{"formula": "Ni15MnO16", "sg": "P-1, No. 2", "xc": "r2SCAN+U", "theoretical density [g/cm³]": 6.68, "decomposition energy (negative if stable) [meV per atom]": 5}
{"formula": "TiTa2CN2", "sg": "P6_3/mmc, No. 194", "xc": "DFT (r2SCAN)", "bulk modulus K [GPa]": 328}
{"formula": "Sc2CoNi2Si", "sg": "Cmcm, No. 63", "case": "(112) facet", "xc": "RPBE", "remark": "on (112), next to Co, Ni and Sc", "DFT-RPBE N2 dissociation barrier starting from the gas-phase molecule [eV]": 0.48, "dissociation barrier of adsorbed N2 (RPBE) [eV]": 1.13, "RPBE energy of the N2 dissociation transition state relative to the gas-phase molecule and clean surface [eV]": 0.48, "RPBE dissociative adsorption energy of N2 (adjacent fragments) [eV]": -0.32}
{"formula": "ordered In0.2Al0.8N", "sg": "Cmc2_1, No. 36", "xc": "TASK", "computed band gap [eV]": 4.09, "observed": "In0.2Al0.8N (alloy, P63mc): band gap = 4.44 eV (film, in the basal plane, 300 K, spectroscopic ellipsometry)"}
{"formula": "Bi2Si3O9", "sg": "P6_3/m, No. 176", "xc": "hybrid DFT (HSE06)", "computed smallest direct band-gap energy Eg,dir [eV]": 5.27, "computed fundamental gap including spin–orbit effects [eV]": 4.97, "theoretical density [g/cm³]": 5.45, "decomposition energy (negative if stable) [meV per atom]": 6}
{"formula": "β-NaFeO2-type CdGeN2", "case": "(100) facet", "xc": "DFT (r2SCAN)", "ionization potential (IP) [eV]": 5.35}
{"formula": "BaBPO5", "sg": "P3_221, No. 154", "xc": "r2SCAN+rVV10", "volume per atom [Å^3/atom]": 12.7, "observed": "volume = 12.77 Å³/atom (diffraction)"}
{"formula": "Y3Ni4", "sg": "Cmcm, No. 63", "xc": "DFT (r2SCAN)", "net magnetic moment μ [μB/atom]": 0.00}
{"formula": "antiperovskite Ti3TlC", "xc": "DFT (r2SCAN)", "shear modulus G [GPa]": 81, "Young's modulus [GPa]": 208}
{"formula": "Zr33PdAu11C30", "sg": "P31m", "xc": "DFT (r2SCAN)", "theoretical density [g/cm³]": 8.67, "E_coh per atom [eV per atom]": 6.96, "density of states at the Fermi level [per eV per atom]": 0.30}
{"formula": "W4As3S8", "sg": "P-3", "xc": "vdW-DF-cx", "net magnetic moment μ [μB/atom]": 0.00}
{"formula": "Na3CaY3O7", "sg": "R3", "xc": "hybrid DFT (HSE06)", "volume per atom [Å^3/atom]": 13.5}
{"formula": "Ca3AlAs3", "sg": "Pnma, No. 62", "xc": "DD-RSH-CAM with spin-orbit coupling", "computed smallest vertical gap relative to the band gap Eg, both from DD-RSH-CAM [eV]": 0.00}
{"formula": "ThAgPO", "sg": "C2/m, No. 12", "xc": "DFT (r2SCAN)", "volume per atom [Å^3/atom]": 18.1}
{"formula": "TaNb2Re3", "sg": "P-3m1, No. 164", "xc": "DFT (r2SCAN)", "heat of formation [eV per atom]": -0.41}
{"formula": "Ti2FeCo3GaGe", "sg": "Cmme", "xc": "DFT (r2SCAN)", "shear modulus G [GPa]": 107, "Young's modulus [GPa]": 268}